Calculated properties

According to r²SCAN+rVV10, BaSe2 [C2/c] has a bulk modulus of 35 GPa. According to DFT (r2SCAN), RuBe3 [P6_3/mmc] has a bulk modulus of 175 GPa. According to DFT (r2SCAN), PdAu3Sb2 [R-3m] has a bulk modulus of 63 GPa. At the DFT (r2SCAN) level, EuNi2 [P6_3/mmc] shows a bulk modulus of 95 GPa. According to DFT (r2SCAN), CaLu3Au4 [Im-3m] has a bulk modulus of 94 GPa. According to r²SCAN+U, Co2Pa2O7 [Fd-3m] has a bulk modulus of 176 GPa. According to r²SCAN+rVV10, RbTlO [C2/m] has a bulk modulus of 27 GPa. According to DFT (r2SCAN), MgZrPd2 [Fm-3m] has a bulk modulus of 133 GPa. According to r²SCAN+rVV10, AuScF8 [C2/m] has a bulk modulus of 20 GPa. According to DFT (r2SCAN), GdVRu4Si3 [P4/nmm] has a bulk modulus of 199 GPa. At the r²SCAN+rVV10 level, Ac2ThGeSe3 [Cc] shows a bulk modulus of 69 GPa. At the DFT (r2SCAN) level, CaMn2B6 [Immm] shows a bulk modulus of 183 GPa. According to DFT (r2SCAN), Mg2Ni3P [R-3m] has a bulk modulus of 144 GPa. At the DFT (PBE) level, ZrIr [Pnma] shows a bulk modulus of 177 GPa. At the DFT (r2SCAN) level, CaC2-type YC2 shows a bulk modulus of 120 GPa. According to DFT (r2SCAN), La2BiH3 [P-3m1] has a bulk modulus of 61 GPa. At the DFT (PBE) level, rutile RuO2 shows a bulk modulus of 256 GPa. As measured, it has a bulk modulus of 270 GPa (single crystal, high-pressure single-crystal X-ray diffraction). According to DFT (PBE), HoHfTa3C5 [R3m] has a bulk modulus of 260 GPa. At the DFT (r2SCAN) level, BaAl4 [I4/mmm] shows a bulk modulus of 54 GPa. At the r²SCAN+rVV10 level, NaMn2AlO6 [C2/m] shows a bulk modulus of 81 GPa. At the DFT (r2SCAN) level, Zr2BI [P6_3/mmc] (spin polarization neglected) shows a bulk modulus of 91 GPa. According to DFT (r2SCAN), ScNi5 [P6/mmm] has a bulk modulus of 178 GPa. At the DFT (r2SCAN) level, NbW8Mn [R3m] shows a bulk modulus of 271 GPa. According to r²SCAN+rVV10, RbSm(CO3)2 [C2/c] has a bulk modulus of 63 GPa. At the DFT (r2SCAN) level, Cs2ZrSe3 [Cmcm] shows a bulk modulus of 21 GPa. According to DFT (r2SCAN), Li3BeCd2P3 [Cc] has a bulk modulus of 62 GPa. According to DFT (PBE), NaWMoO6 [F-43m] has a bulk modulus of 213 GPa. According to r²SCAN+rVV10, Cs2ZnFe(CN)6 [Fm-3m] has a bulk modulus of 65 GPa. According to DFT (r2SCAN), Lu3GeB [Pm-3m] has a bulk modulus of 76 GPa. According to r²SCAN+rVV10, TlLaHf2S6 [Pmc2_1] has a bulk modulus of 80 GPa. At the DFT (PBE) level, HoTa4C5 [C2/m] shows a bulk modulus of 274 GPa. At the DFT (r2SCAN) level, SrBe3O4 [P-62c] shows a bulk modulus of 148 GPa.